compound & space group & system & functional & remark & result & observed \\
\hline
Co3GaAl2In & C2/m & - & r2SCAN meta-GGA & - & calculated E_gap 0.00 eV & - \\
rhombohedral KCd4As3 & R-3m, No. 166 & neutral K-site vacancy, 32-atom cell & DFT (PBEsol) & - & N(E) within ~0.4 eV of E_F 0.228 states/eV per atom & - \\
monoclinic Tl2Se5 & C2/m, No. 12 & - & r2SCAN meta-GGA & - & effective mass of electrons 0.18 mₑ & - \\
GeSiC & Cm & neutral Si vacancy (next to 1 C), 36-atom cell, from the pure elements & MACE-MPA-0 (machine-learned potential) & doubtful: it relaxed to a cell whose proportions differ from the given one's by over 8% & E_form 0.71 eV & - \\
monoclinic Ba5Se3STe & Cm, No. 8 & - & HSE06 hybrid DFT & - & energy of mixing ΔE_mix (reference states: Ba5Se4Te and Ba5S4Te, both in space group I4/m) 2.129 meV per atom & - \\
tetragonal Ru4RhAl5(110) slab & P4/m, No. 83 & 9.4 Å film & HSE06 hybrid DFT & - & N(E) within ~0.2 eV of E_F 0.442 states/eV per atom & - \\
monoclinic CdSnO3 & P21/m, No. 11 & - & HSE06 hybrid DFT & - & enthalpy of formation -1.38 eV per atom & - \\
tetragonal Hg2PoTe & P4/mmm, No. 123 & - & RPA@r2SCAN & - & energy of mixing ΔE_mix (reference states: HgPo and HgTe, both in space group Fm-3m) 20.93 meV per atom & - \\
cubic Ca6Mg2O(111) slab & Fm-3m, No. 225 & 5.8 Å film & HSE06 hybrid DFT & doubtful: it includes the strain energy of another functional's geometry & surface energy per unit area 0.60 J/m^2 & - \\
trigonal Ag2Zn7 & P-31m, No. 162 & Cd incorporated on the Ag sublattice, 1 in 6 & LAK & doubtful: it includes the strain energy of another functional's geometry & ΔE_sub 0.33 eV & - \\
tetragonal Ca2B2SiO7(100) slab & P-421m, No. 113 & 10.6 Å film & MACE-MPA-0 (machine-learned potential) & - & surface energy per unit area 0.92 J/m^2 & - \\
monoclinic RuCu5(100) slab & C2/m, No. 12 & 11.5 Å film & HSE06 hybrid DFT & - & calculated E_gap 0.00 eV & - \\
orthorhombic Fe5Si & Cmmm, No. 65 & Sn incorporated on the Si sublattice, 1 in 6 & DFT (PBEsol) & - & unit-cell parameter a 2.818 Å; unit-cell parameter b 11.88 Å; unit cell dimension c 3.910 Å; average bond length at the dopant site (8 nearest neighbors) 2.524 Å; ΔV_atom/V_atom 2.512 % & - \\
TiVC & I41md & (110) surface, 6.4 Å film & mBEEF & - & calculated E_gap 0.00 eV & - \\
orthorhombic CsUCuSe3 & Cmcm, No. 63 & - & DFT (PBEsol) & - & unit-cell parameter a 4.035 Å; unit-cell parameter b 15.81 Å; unit cell dimension c 10.50 Å & a = 4.144 Å (153 K, on the paper's own axes) \\
Ti2ZnN & - & (10-10) film, about 13 Å thick, with Cr for the outermost Ti & DFT (PBEsol) & - & mean nearest-neighbour (NN) spacing 2.176 Å; thickness t measured between outermost atomic centres 11.22 Å; shortest interatomic distance between a substituted site and the remainder of the film 1.920 Å & - \\